Computed values

Mn3Fe2Ni [Pmm2] | MEAM (force field) | polycrystalline shear modulus in the Voigt-Reuss-Hill approximation 48.47 GPa | E_Hill 131.5 GPa
niobium phosphide (NbP) [I41md], uniaxial strain ∥ [110]: -3% | DFT-HSE06 | computed band gap 0.00 eV; vs experiment: unstrained NbP (non-centrosymmetric tetragonal, I41md): band gap = 0 eV (metallic, no gap)
Cs3SbAsBr9 [P3m1] | PET-OMat-S (machine-learned potential) | atomic volume 39.5 Å^3/atom
Mn2ZnS3 [Immm], +1.5% uniaxial strain along [001] | DFT-PBEsol (remark: not the ground state) | lattice constant a 3.488 angstrom | lattice constant b 4.962 angstrom | c 10.83 angstrom | ρ 4.809 g/cc | average distance from each atom to its closest neighbor 2.481 angstrom | shortest S nearest-neighbour distance 2.481 angstrom
Ge2BiSbS5 [R3m] | rev-vdW-DF2 | ρ 5.020 g/cc | average distance from each atom to its closest neighbor 2.653 angstrom | lattice constant a 3.861 angstrom | c 48.92 angstrom | first-shell ⟨d⟩ at the S site 2.769 angstrom
LiLu4AlS8 [F-43m] | MACE-MPA-0 (machine-learned potential) | bulk modulus B_0 57 GPa
ScAl4GaN6 [P3m1] | r²SCAN+rVV10 | atomic volume 11.2 Å^3/atom
cubic perovskite SrNbO3 [Pm-3m] | MACE-MPA-0 (machine-learned potential) | atomic volume 13.6 Å^3/atom; vs experiment: SrNbO3 (Pnma): volume = 13.07 Å³/atom (diffraction)
Co2NiAl [Pmmm] | r²SCAN+rVV10 | total magnetic moment per atom 0.90 μ_B/atom
MoSeTe [P-6m2], +3.6% biaxial strain in the (0001) plane, other dimensions held | rev-vdW-DF2 | lowest optical-branch frequency at the BZ center (negative for an imaginary mode) 20.06 cm⁻¹
copper metavanadate (CuV2O6) [P-1], -0.75% biaxial strain parallel to (010) | DFT-PBE | maximum site-projected spin moment 0.672 μ_B; vs experiment: unstrained CuV2O6 (triclinic, P-1): ordered moment = 0.7 μB (for Cu, 0 K, powder neutron diffraction with NMR extrapolation)
ordered AlP0.5As0.5 [Cm] | HSE06@PBE | computed lowest direct band-gap energy E_dir 2.517 eV
SnPbSSe, nanosheet | DFT (LDA) | lattice constant a 4.136 angstrom | lattice constant b 4.257 angstrom | average distance from each atom to its closest neighbor 2.663 angstrom | distance between the outermost atomic planes 2.804 angstrom | shortest S nearest-neighbour distance 2.639 angstrom | longest S bond length in the first coordination shell 2.731 angstrom
MgTaNbO6 [P42nm], +2.25% biaxial strain parallel to (001) | HSE06@PBE | computed lowest direct band-gap energy E_dir 4.335 eV
YScGaN3 [P3m1], cell parameters taken from YScInN3 | DFT-PBE | lowest optical-branch frequency at the BZ center (negative for an imaginary mode) -48.58 cm⁻¹ | ⟨ε_∞⟩ 10.04
RuCo [Pm-3m] | RPBE (remark: doubtful: it includes the strain energy of another functional's geometry) | structural energy difference relative to the Pm form 152.1 meV/atom
HgZnGaSb2 [P2/m], at 4 GPa | DFT-PBE | lattice constant a 4.232 angstrom | lattice constant b 4.104 angstrom | c 7.259 angstrom | ρ 7.905 g/cc | average distance from each atom to its closest neighbor 2.799 angstrom | shortest Ga nearest-neighbour distance 2.947 angstrom
YInGaP3 [C2/m] | PET-OMat-S (machine-learned potential) | lowest optical-branch frequency at the BZ center (negative for an imaginary mode) -163.2 cm⁻¹
ordered TiNiGe0.5Si1.5 [Pm] | DFT-PBE | shortest Ti nearest-neighbour distance 2.582 angstrom | longest Ti bond length in the first coordination shell 3.058 angstrom
Ge2C3 [R3m] | rev-vdW-DF2 | atomic volume 11.3 Å^3/atom
PdAg5Sn2 [Pmm2], +3% biaxial strain parallel to (100) | DFT-PBE | lattice constant a 4.660 angstrom | lattice constant b 6.149 angstrom | c 5.427 angstrom | ρ 9.433 g/cc | average distance from each atom to its closest neighbor 2.887 angstrom | shortest Pd nearest-neighbour distance 2.813 angstrom
PdNiGe2 [P21/m], -1.5% uniaxial strain along [010] | DFT-PBEsol | lattice constant a 5.552 angstrom | lattice constant b 3.456 angstrom | c 6.034 angstrom | ρ 8.902 g/cc | average distance from each atom to its closest neighbor 2.387 angstrom | shortest Pd nearest-neighbour distance 2.489 angstrom
rock-salt TiN [Fm-3m], -0.75% biaxial strain in the (001) plane | PET-OMat-S (machine-learned potential) | energy relative to the unstrained structure 2.002 meV/atom | average of the two in-plane principal stresses (tension taken as positive) -4.593 GPa
zirconium disulfide (ZrS2) [P42/nmc] | DFT-PBE | computed band gap 0.82 eV; vs experiment: ZrS2 (P-3m1): band gap = 1.82 eV
indium monotelluride (InTe) [P63/mmc] | PBEsol+D3 | bulk modulus B_0 30 GPa; vs experiment: InTe (I4/mcm): bulk modulus = 28.7 GPa (high-pressure diffraction)
rock-salt SrTe [Fm-3m], +2.4% uniaxial strain along [001], other dimensions held | DFT-PBE | ε_s 12.6
Nb2O5 [I4/mmm] | DFT-PBEsol | atomic volume 18.7 Å^3/atom; vs experiment: Nb2O5 (C2/c): volume = 11.91 Å³/atom (diffraction)
Na2PtCl6 [Fm-3m] | HSE06@PBE | computed band gap 2.99 eV
Ba2ZrTiO6 [Pmm2], -0.75% biaxial strain in the (001) plane | DFT-PBE | lattice constant a 4.117 angstrom | lattice constant b 8.135 angstrom | c 4.257 angstrom | ρ 5.938 g/cc | average distance from each atom to its closest neighbor 2.150 angstrom | shortest O nearest-neighbour distance 1.815 angstrom
AgCd [Pm-3m] | r²SCAN+D3(BJ) | atomic volume 18.3 Å^3/atom; vs experiment: volume = 18.46 Å³/atom (diffraction)
B11 ZrAg [P4/nmm], -0.5% biaxial strain parallel to (100) | DFT-PBEsol | mean density of states in a window of roughly ±0.2 eV centred on E_F 0.560 states/eV per atom | Fermi velocity averaged over the Fermi surface 4.933 10⁵ m/s | energy relative to the unstrained structure 0.415 meV/atom | average of the two in-plane principal stresses (tension taken as positive) -0.717 GPa
ordered Mg0.5Hg0.5S [R3m], uniaxial strain ∥ [11-20]: -2.4% | PBE+D3 (remark: without LO-TO splitting) | highest Γ-point phonon frequency 349 cm⁻¹